Simulation summary

At the DSH level, C2N2Te (space group Cmce, No. 64) shows a theoretical Eg^dir of 5.839 eV.
According to LAK, AuAlO2 (space group Pna2_1, No. 33) has a theoretical Eg^dir of 2.408 eV.
According to HSE06 hybrid DFT, Cs2I3BrF2 (space group I4mm, No. 107) has a theoretical Eg^dir of 2.526 eV.
According to mTASK, CaInGaTe4 (space group I-4, No. 82) has a theoretical Eg^dir of 1.662 eV.
According to r2SCAN meta-GGA, NaLaZr2O6 (space group R3, No. 146) has a theoretical Eg^dir of 4.536 eV.
According to mTASK, CsAuBr2 (space group P4/nmm, No. 129) has a theoretical Eg^dir of 1.971 eV.
According to EV93, tetragonal barium molybdate has a theoretical Eg^dir of 4.325 eV. As measured, it has an optical gap of 4.47 eV (scheelite, powder, ball-milled 30 min at 850 rpm, crystallite size 27 nm, UV-Vis absorption).
According to HSE06 hybrid DFT, Ba2SrBr6 (space group P-62m) has a theoretical Eg^dir of 4.839 eV, a Voigt–Reuss–Hill shear modulus of 12.75 GPa, an E_VRH of 33.55 GPa, an elastic constant C11 of 47.86 GPa, an elastic constant C12 of 27.02 GPa and an elastic constant C13 of 20.80 GPa.
According to HISS, C8H8OS2 (space group P-1) (+1% biaxial strain in the (001) plane) has a theoretical Eg^dir of 3.120 eV and a hole effective mass mh* harmonically averaged over directions of 3.922 m_0.
At the HSE06+D3 level, beta-gallium selenide (uniaxial strain ε = +0.5% along [0001]) shows a theoretical Eg^dir of 1.962 eV, a median photon energy of the optical transitions of 5.853 eV, a strain energy Es of 0.049 meV per atom and a uniaxial tensile stress (negative in compression) of 0.068 GPa. In experiments on unstrained GaSe (P63/mmc), the smallest direct gap is 1.97 eV (powder, diffuse reflectance).
According to r2SCAN meta-GGA, PbCdS2 (space group I-42d, No. 122) has a theoretical Eg^dir of 2.106 eV.
At the HISS level, YOI (space group P4/nmm) shows a theoretical Eg^dir of 5.077 eV.
According to M06-SX, WO3 (space group P-421m) (-1.6% uniaxial strain along [001]) has a theoretical Eg^dir of 3.213 eV. As measured, unstrained WO3 (P21/c) has a smallest direct gap of 3.5 eV (direct optical gap, photoelectrochemical).
At the PBE0-1/3 level, Cd3ZnSSe3 (space group P3m1) (+1.5% uniaxial strain along [1-100], other dimensions held) shows a theoretical Eg^dir of 2.750 eV.
According to HSE06 hybrid DFT, InGa3PAs3 (space group Pmm2, No. 25) has a theoretical Eg^dir of 1.199 eV.
According to DFT-LDA, AuCl3 (space group P21/c) (at 8 GPa) has a theoretical Eg^dir of 1.025 eV.